Computed values

formula, space group, theory, result, observed
B27 titanium monosilicide, -, rev-vdW-DF2, cell volume per atom 14.8 Å³ per atom, -
NbN (niobium mononitride), Fm-3m, PBEsol, K0 336 GPa, bulk modulus 348 GPa